Simulation summary

compound	space group	system	method	remark	result	lab value
NbO₁₀Sb₂Ta	No. 6	-	PBEsol	-	average volume per atom 13.7 Å³/atom	-
O₆Se₂Sn	No. 14	-	PBE	-	average volume per atom 16.0 Å³/atom	-
TaTiN2	P4/mmm	-	PET-OMat-S (machine-learned potential)	-	average volume per atom 10.3 Å³/atom	-
Ba₂FeO₆Ti	No. 123	-	PBEsol	-	incompressibility 163 GPa	-
ordered GaP₀.₅Sb₀.₅	No. 160	P = 8 GPa	r2SCAN+D3(BJ)	doubtful: the gap is so narrow that the bands may be crossed or inverted	theoretical direct band gap 0.100 eV	-
alpha-germanium nitride	-	uniaxially strained by +2% along [0001]	PBE	-	a 8.259 Å; c 6.120 Å; density ρ 5.033 g/cm3; mean nearest-neighbour distance 1.855 Å; minimum distance from Ge to its nearest neighbors 1.848 Å; longest Ge bond length in the first coordination shell 1.878 Å	unstrained Ge3N4 (P31c): a = 8.202, c = 5.941 Å (powder); unstrained Ge3N4 (α, P31c): density = 5.25 g/cm³
InBNSb	P3m1	+1.2% biaxial strain in the (0001) plane	PBEsol	-	density of states N(E) averaged over approximately EF ± 0.2 eV 0.134 states/eV per atom; elastic strain energy 3.297 meV per atom; average in-plane stress (tensile positive) 2.593 GPa	-
rock-salt NaCl	Fm-3m	-	LDA	-	average volume per atom 20.5 Å³/atom	volume = 22.43 Å³/atom (298 K, diffraction)
GeO₆SiZr	No. 3	-	r2SCAN	doubtful	orientationally averaged effective hole mass (harmonic average) 2.633 m0	-
CoNiPdPt	No. 65	-	PBE	-	total magnetic moment per atom 0.80 μB/atom	-
SnGeSi4O12	C2	-	PET-OMat-S+D3(BJ) (machine-learned potential)	-	average volume per atom 13.5 Å³/atom	-
O₈ScTa₂Y	No. 3	uniaxially strained by +1% along [010]	r2SCAN	-	theoretical band gap Eg 4.67 eV	-
Tl₂O (thallium(I) oxide)	-	atomically thin sheet, ε_biax = -1.5% in plane	PBE	-	E_vac − E_CBM 3.79 eV	-
Co₃Ni₂Si₁₀	No. 71	-	PBE	-	longest Si bond length in the first coordination shell 2.704 Å	-
Na₂Te₄Zn₃	No. 215	-	PBE0	-	theoretical direct band gap 2.744 eV	-
HfLi₈O₆	No. 148	P = 12 GPa	PBEsol	-	average volume per atom 7.9 Å³/atom	-
CIn₂S	No. 160	-	PET-MAD-S 1.6 (machine-learned potential)	-	softest optical mode frequency at q = 0 (negative if unstable) 70.21 cm-1	-
GaN (gallium nitride)	-	+3% equibiaxial strain in (112̄0)	PBEsol	-	a 3.242 Å; c 5.341 Å; density ρ 5.860 g/cm3; mean nearest-neighbour distance 1.964 Å; minimum distance from Ga to its nearest neighbors 1.964 Å; longest Ga bond length in the first coordination shell 1.995 Å	unstrained GaN (P63mc): density = 6.1 g/cm³ (298 K); unstrained GaN (hexagonal, P63mc): a = 3.19, c = 5.177 Å (polycrystal, powder X-ray diffraction)
ordered Ge₀.₅Sn₀.₅O₂	No. 164	P = 2 GPa	PBE	-	average volume per atom 24.7 Å³/atom	-
PtCd3Se3Te	P4/mmm	-	PET-MAD-S 1.6 (machine-learned potential)	-	average volume per atom 22.8 Å³/atom	-
VNBr	P-3m1	on the lattice of TaNBr	PBE+D3(BJ)	-	density of states N(E) averaged over approximately EF ± 0.4 eV 0.714 states/eV per atom; spin polarization around the Fermi energy 51.46 %; highest spin moment of any atom 1.052 μB	-
Se₃Ta₂Te₅W₂	No. 156	-	BLYP	-	theoretical band gap Eg 0.00 eV	-
C₃TaTiV	No. 107	+0.8% equibiaxial strain in (001)	PBEsol	-	a 3.073 Å; c 12.82 Å; density ρ 8.662 g/cm3; mean nearest-neighbour distance 2.088 Å; minimum distance from Ti to its nearest neighbors 2.066 Å; longest Ti bond length in the first coordination shell 2.205 Å	-
Cu₆S₅Se	No. 8	-2.4% equibiaxial strain in (010)	LDA	-	density of states N(E) averaged over approximately EF ± 0.4 eV 0.358 states/eV per atom	-
wurtzite beryllium selenide	-	-	GW (G0W0 from PBE)	-	theoretical band gap Eg 4.42 eV	BeSe (F-43m): band gap = 4.2 eV
PdAu2Bi	P3m1	at 8 GPa	PBE	-	average volume per atom 19.4 Å³/atom	-
TiSiO4	Cmmm	-	PBEsol	-	orientationally averaged effective hole mass (harmonic average) 1.768 m0; polycrystalline shear modulus in the Voigt-Reuss-Hill approximation 149.6 GPa; E_VRH 375.9 GPa	-
Se₇Te₂	No. 1	-	PET-OMAD-S (machine-learned potential)	-	softest optical mode frequency at q = 0 (negative if unstable) 64.49 cm-1	-
SmAsO4	I41/a	-3.6% uniaxial strain along [100]	HSE03	-	total magnetic moment per atom 0.83 μB/atom	-
LiHNb2O6	R3	-	r2SCAN	-	theoretical band gap Eg 3.49 eV	-
MoSe₉W₂	No. 65	-	PET-OMAD-S (machine-learned potential)	without LO-TO splitting	highest-frequency Γ mode without LO–TO splitting 262 cm-1	-
PdPtW	No. 44	-1.2% equibiaxial strain in (001)	PBEsol	-	a 2.723 Å; unit cell dimension b 3.874 Å; c 8.276 Å; density ρ 18.46 g/cm3; mean nearest-neighbour distance 2.714 Å; minimum distance from W to its nearest neighbors 2.722 Å	-